Simulation summary

- Lu2MoN2O2 (space group P-6m2), at 2.5 GPa: DFT-PBE net spin moment 0.14 μB per atom
- Al2RhTi (space group I4/mmm, no. 139), at the lattice parameters of TiCoAl2: WC net spin moment 0.32 μB per atom
- CrLiS2 (space group C2/m, no. 12), -0.8% isotropic strain within the (001) plane: DFT-HSE06 net spin moment 0.00 μB per atom
- HgIMnP (space group P3m1, no. 156): DFT-r2SCAN net spin moment 0.75 μB per atom
- Mg7V (space group I4/mmm, no. 139): DFT (LDA) net spin moment 0.00 μB per atom
- Mo5S4Se6 (space group P-3m1), on the lattice of Sn5S4Se6: rev-vdW-DF2 net spin moment 0.05 μB per atom
- MnNiF4 (space group Cmmm), -1.6% uniaxial strain along [100]: PBE+U net spin moment 0.50 μB per atom
- S2Se2SnV, 2D sheet: DFT (LDA) (remark: doubtful) net spin moment 0.04 μB per atom
- Co2MnNi2Pt2Ru (space group P4/mmm, no. 123): DFT-PBEsol net spin moment 1.10 μB per atom
- Mn2NiZn (space group P4/mmm, no. 123): DFT-PBEsol net spin moment 1.79 μB per atom
- CeIn5Rh (space group P4/mmm, no. 123), -1.2% isotropic strain within the (001) plane: DFT-PBE net spin moment 0.12 μB per atom
- AlNi3 (space group Pm-3m, no. 221), at the lattice parameters of Pt3Al: DFT-PBEsol net spin moment 0.21 μB per atom; vs observed: unstrained AlNi3 (L12, Pm-3m): saturation moment per atom = 0.0575 μB
- AlFe (space group Pm-3m, no. 221): DFT-r2SCAN net spin moment 0.90 μB per atom
- NbO8Ti2V (space group Pmmm, no. 47): AM05 net spin moment 0.14 μB per atom
- FeBr2, sheet, +2% biaxial strain in its plane: LDA (VWN) net spin moment 1.33 μB per atom
- HITi (space group P63/mmc, no. 194): DFT-PBEsol net spin moment 0.67 μB per atom
- Fe3Co2Ni (space group Cmmm): DFT-PBEsol net spin moment 2.06 μB per atom
- Na2MnNiF6 (space group R-3): DFT-r2SCAN net spin moment 0.30 μB per atom
- CdCoO6Ti2 (space group Pmc21, no. 26): DFT-r2SCAN net spin moment 0.30 μB per atom
- layered perovskite MoO4Sr2 (space group I4/mmm, no. 139), at the lattice parameters of Sr2SnO4: SCAN net spin moment 0.26 μB per atom
- AgCoCu2 (space group C2/m, no. 12), +3% isotropic strain within the (001) plane: DFT-PBEsol net spin moment 0.40 μB per atom
- CoGe (space group Pm-3m, no. 221), moments aligned ferromagnetically: DFT-PBEsol net spin moment 0.41 μB per atom
- ClCrMgP (space group R3m, no. 160): DFT (LDA) net spin moment 1.00 μB per atom
- NPr (space group Fm-3m, no. 225), -0.5% isotropic strain within the (001) plane: DFT-PBEsol net spin moment 0.91 μB per atom
- FeMo2O8Rb (space group P-3m1, no. 164), uniaxially strained by -3% along [1-100]: DFT (LDA) net spin moment 0.08 μB per atom
- B2 DyZn: WC net spin moment 2.35 μB per atom
- Fe4MnNi3Pd2 (space group P4mm, no. 99): DFT-PBEsol net spin moment 1.74 μB per atom
- Fe3Co3Si2 (space group R3m), -3% biaxial strain in the (0001) plane: DFT-PBEsol net spin moment 1.29 μB per atom; vs observed: unstrained Fe1.5Co1.5Si (alloy, Fm-3m): saturation moment per atom = 1.405 μB (1.8 K, SQUID magnetometry)
- O6Sr2TaV (space group I4/m, no. 87): PBE+U net spin moment 0.00 μB per atom
- B2Fe2Lu (space group I4/mmm, no. 139): DFT-PBE net spin moment 0.56 μB per atom
- Cr2Na2O7Ti (space group Fmmm, no. 69): DFT-r2SCAN net spin moment 0.33 μB per atom
- Co6Fe6NiPt (space group P4mm, no. 99), +1% isotropic strain within the (100) plane: DFT-r2SCAN net spin moment 2.15 μB per atom